Simulation summary

monoclinic Fe2MgTeCl4 [C2]; r²SCAN+U+rVV10; density 3.75 g/cm³
trigonal Ta3Ti2C4F [P3m1]; r²SCAN+rVV10; volume 11.3 Å³ per atom
cubic AlPd2Mg [Fm-3m]; r2SCAN; formation energy -0.84 eV per atom
monoclinic LuO3H3 [Cc]; HSE06; calculated band gap 6.51 eV
monoclinic PdCoF4 [P2_1/c]; r²SCAN+U; volume 12.8 Å³ per atom
D022 Al3Nb; the RPA on formation and cohesion (on PBEsol's orbitals); formation energy by the RPA -0.46 eV per atom
LuAlSe3 [Pnma], gap: HSE06, wavelength: 589, thickness: 500; r²SCAN+rVV10 with independent particles and HSE06's gap; spread of the onset of absorption between polarisations 0.10 eV; absorption coefficient at 589 nm 0.00 per μm; limiting solar efficiency of a film 500 nm thick 3.6 %; electronic permittivity by independent particles 5.69; Abbe number 12.5
tetragonal BiEu2O4Cl [P4mm]; the free ion's multiplets; free f ion's effective moment at 300 K 3.1 μB
cubic PdRuP [F-43m]; r2SCAN; density 9.23 g/cm³; energy above competing phases -10 meV/atom; cohesive energy 5.12 eV/atom; states at Fermi level 0.37 per eV per atom
Li3Pt2Sb2 [P-4m2], no spin; r2SCAN; formation energy -0.71 eV per atom
BaRu2O6 [P-31m]; r2SCAN; largest atomic moment 1.60 μB; magnetisation 0.52 T
monoclinic Zr2N [P2/m]; r2SCAN; density 6.73 g/cm³; energy above competing phases 47 meV/atom; cohesive energy 6.72 eV/atom; states at Fermi level 0.38 per eV per atom
tetragonal CrCoRb2O4 [I-4]; r2SCAN; net magnetic moment 0.12 μB per atom
EuWB4 [Cmmm]; r2SCAN; largest atomic moment 6.39 μB; magnetisation 1.08 T; size of the spin polarisation at Fermi level 72 %; lead of parallel spins over the best other order 19 meV per magnetic atom
rhombohedral Zr2MgCaN4 [R-3m]; r2SCAN; net magnetic moment 0.00 μB per atom
anti-Ruddlesden-Popper Ba4Sb2O [I4/mmm]; r²SCAN+rVV10; volume 35.9 Å³ per atom [observed: volume 33.55 Å³/atom (diffraction)]
FePdCu [Imm2]; PBE; formation energy -0.03 eV per atom
rhombohedral NaCsO [R-3m]; r²SCAN+rVV10; bulk modulus 21 GPa
tetragonal GaMnLu [P4/nmm]; r2SCAN; volume 19.4 Å³ per atom
TaO2Cl2 [Cccm]; r²SCAN+rVV10; net magnetic moment 0.00 μB per atom
Heusler InAu2Y, (111) surface; r2SCAN; surface energy 1.07 J/m²
trigonal Y2CI [P-3m1]; r²SCAN+rVV10; formation energy -0.89 eV per atom
tetragonal HfGeTe [P4/nmm]; r2SCAN; density 8.83 g/cm³; energy above competing phases -24 meV/atom; cohesive energy 4.93 eV/atom; states at Fermi level 0.20 per eV per atom [observed: density 9.88 g/cm³ (tetragonal, X-ray density)]
orthorhombic TaCsB2O6 [Pmn2_1]; HSE06; volume 14.7 Å³ per atom [observed: volume 14.41 Å³/atom (diffraction)]
γ-InSe; r²SCAN+rVV10; bulk modulus 28 GPa [observed: bulk modulus 24 GPa (3-layer polytype, single crystal, single-crystal X-ray diffraction under pressure)]
tetragonal ZnBiO2Cl [P4mm]; r²SCAN+rVV10; volume 17.6 Å³ per atom
Co2Pt [Cmcm]; r2SCAN; largest atomic moment 2.07 μB; magnetisation 1.31 T; size of the spin polarisation at Fermi level 49 %; lead of parallel spins over the best other order 141 meV per magnetic atom
triclinic InPtI7 [P-1], spin-restricted; r²SCAN+rVV10; volume 39.2 Å³ per atom
hexagonal BiSnZnY2 [P6_3/mmc]; r2SCAN; net magnetic moment 0.00 μB per atom
orthorhombic Cd2Cu5O8 [Immm]; r2SCAN; largest atomic moment 0.36 μB; magnetisation 0.14 T; size of the spin polarisation at Fermi level 4 %; lead of parallel spins over the best other order 7 meV per magnetic atom
trigonal Au3CsSe2 [P-3m1]; r²SCAN+rVV10; shear modulus 8 GPa; Young's modulus 21 GPa
CaMg2 [P63/mmc]; PBE; formation energy -0.12 eV per atom [observed: formation enthalpy -39.4 kJ/mol (Laves phase, 298 K, acid solution calorimetry)]